Q: What does HSEsol give for Zn2InPN4 [I-4]?
A: The V/N is 11.3 Å3/atom.

Q: What does DFT (r2SCAN) give for Cu3K3P2 [R-3m] (at p = 1 GPa)?
A: The V/N is 22.4 Å3/atom.
When Cu3K3P2 (R-3m) at ambient pressure is measured, the volume is 23.53 Å³/atom (diffraction).

Task: estimate the hybrid DFT (HSE06) result for AgNa2AsSe4 [I-4].
Answer: V/N 26.9 Å3/atom

Q: What does DFT-PBEsol give for NiLuF6 [R-3]?
A: The V/N is 14.0 Å3/atom.

Task: estimate the DFT (r2SCAN) result for AlInS3 [Cc].
Answer: V/N 27.2 Å3/atom

Task: estimate the PET-OMAD-S+D3(BJ) (machine-learned potential) result for Al3InPSb3 [R3m] (-3% [11-20] uniaxial strain).
Answer: V/N 26.8 Å3/atom

Q: What does mBEEF give for α-GeTe [R3m]?
A: The V/N is 26.3 Å3/atom.
In experiments on GeTe (Fm-3m), the volume is 27.27 Å³/atom (diffraction).

Q: What does DFT-PBEsol give for CoCuP [P4/nmm]?
A: The V/N is 11.5 Å3/atom.